DFT results

| Compound | Symmetry | System | Method | Remark | Calculated bandgap energy [eV] | measured |
|---|---|---|---|---|---|---|
| Al2Ir2La | - | (100)-oriented film, approximately 8 Å thick, indexed in the ordered unit cell, with In on the outermost Al sites | WC | - | 0.0 | - |
| tellurium trioxide | C2/m | ultrathin sheet, 2 monolayers | N12-SX | - | 4.5 | bulk TeO3 (VF3-type rhombohedral (phase I, beta-TeO3), R-3c): band gap = 3.25 eV (powder) |
| O3Sr2Zn | C2/c | - | DFT (LDA) | - | 2.5 | - |
| HfPd6Zn5 | Cmmm | (0 1 0) facet, 6.0-Å-thick slab | HSE12 | - | 0.0 | - |
| manganese antimonate | P-31m | (11-20) facet, 5.2-Å-thick slab | DFT-HSE06 | doubtful: the cell's symmetry or starting geometry may have kept it from a lower structure | 1.0 | MnSb2O6 (P321): band gap = 1.78 eV (nanostructure, photoacoustic spectroscopy) |
| IrZnIn2 | P63/mmc | - | DFT-r2SCAN | - | 0.0 | - |
| AlNbO4 | P21212 | (010) surface, 4.9 Å film | DFT-HSE06 | - | 4.2 | - |
| Au2Bi2Ge | P-1 | (0 1 0) facet, 12.0-Å-thick slab | DFT-HSE06 | - | 0.0 | - |
| LuB2C | Pbam | - | HISS | - | 0.0 | - |
| Bi3S6Sc | P21/m | - | DFT-HSE06 | - | 1.6 | - |
| As2CaCo4 | P42/mnm | (1 0 0) facet, 14.4-Å-thick slab | PBEsol+DMFT | - | 0.0 | - |
| Zr5AlPb2 | I4/mcm | (101) surface, 12.3 Å film | DFT-HSE06 | - | 0.0 | - |
| Fr2I4Sn | - | (100)-oriented film, approximately 9 Å thick, indexed in the ordered unit cell, with Br on the outermost I sites | TASK | - | 2.0 | - |
| S7SeZr4 | R3m | - | r2SCANh | - | 1.2 | - |
| Ca2CuLa | P4mm | (1 1 0) facet, 10.2-Å-thick slab | DFT-PBEsol | - | 0.0 | - |
| CsNa2TaSe4 | I-42m | - | B1WC | - | 3.0 | - |